Calculated properties

compound, symmetry, experiment, functional, result
Y2GeSiO7, Cm, -, HSE, computed direct band gap 6.147 eV
InPbTe, R-3m, -, LDA, density of states N(E) averaged over approximately EF ± 0.2 eV 0.226 states/eV per atom
copper silver sulfide, Cmcm, volume 18.00 Å³/atom (diffraction), GGA-PBE, volume per atom 19.3 Å³/atom
PbZnSe2, I4/mcm, -, PET-MAD-S 1.6 (machine-learned potential), min. optical phonon freq. at Γ (imag. as negative) -50.18 cm-1